Computed values

compound & symmetry & system & functional & remark & result & lab value \\
\hline
Rb3NbSeTe3 & R3m & -2.4% biaxial strain in the (0001) plane & LDA & - & V/N 36.3 A^3/atom & - \\
Cd$_{3}$MgS$_{4}$ & Pmm2 & - & r²SCAN+SOC & - & calculated direct band gap 2.017 eV & - \\
Cu$_{2}$SrO$_{2}$ & I4$_{1}$/amd & - & rigid-ion Morse (force field) & doubtful: it relaxed to a cell whose proportions differ from the given one's by over 8% & V/N 13.7 A^3/atom & - \\
KAlSe2 & R-3m & - & PBEsol & - & Debye temperature from elastic constants 307.8 K & - \\
Li$_{2}$NaP & Fm$\bar{3}$m & - & PBEsol & - & formation energy -0.56 eV/atom & - \\
SnH3Cl & Cmc21 & at 4 GPa & r²SCAN+D3(BJ) & without LO-TO splitting & highest phonon wavenumber at q = 0 (without LO–TO splitting) 2081 cm^-1 & - \\
Y$_{2}$AsBi & P4/nmm & - & PET-MAD-S 1.6 (machine-learned potential) & without LO-TO splitting & highest phonon wavenumber at q = 0 (without LO–TO splitting) 261 cm^-1 & - \\
AlAgZr$_{2}$ & P4/mmm & +0.5% uniaxial strain along [110] & EAM (force field) & - & strain energy per atom 0.034 meV/atom; applied uniaxial stress (σ > 0 for tension) 0.108 GPa & - \\
LiCsS & P$\bar{6}$m2 & on the lattice of CsLiSe & HSE06 & - & calculated VBM–CBM gap 3.22 eV & - \\
antiperovskite Mg$_{3}$NSb & - & at 15 GPa & WC & - & calculated direct band gap 0.888 eV & Mg3NSb (Pm-3m): smallest direct gap 1.3 eV (film, 295 K, optical absorption onset) \\
KAsTe$_{2}$ & R3m & - & PET-MAD-S 1.6+D3(BJ) (machine-learned potential) & - & bulk modulus 33 GPa & - \\
Zn$_{4}$MgSTe$_{4}$ & I$\bar{4}$ & - & LDA+U & - & calculated direct band gap 1.728 eV & - \\
MgLi$_{2}$GeS$_{4}$ & I$\bar{4}$ & - & PBEsol & - & mean high-frequency relative permittivity 4.552; mean long-wavelength refractive index 2.134; linear birefringence (e-ray index minus o-ray index) 0.058 & - \\
SnHg$_{2}$SiAs$_{4}$ & I$\bar{4}$ & -1% biaxial strain in the (001) plane & r²SCAN+rVV10 & - & V/N 25.7 A^3/atom & - \\
ZrRuIrAl & Imm2 & - & r2SCAN & - & cell length a 4.442 angstrom; b 4.443 angstrom; lattice constant c 6.282 angstrom; volumetric mass density 11.02 g/cm3; average nearest-neighbor distance 2.720 angstrom; mean separation ⟨d⟩ between aluminum and its 8 closest neighbors 2.720 angstrom & - \\
Al$_{5}$GaP$_{6}$ & P$\bar{4}$m2 & at 4 GPa & r2SCAN & doubtful: the differences between the cells may be largely numerical noise or rounding & lowest optical-branch frequency at the BZ center (negative for an imaginary mode) 79.08 cm^-1 & - \\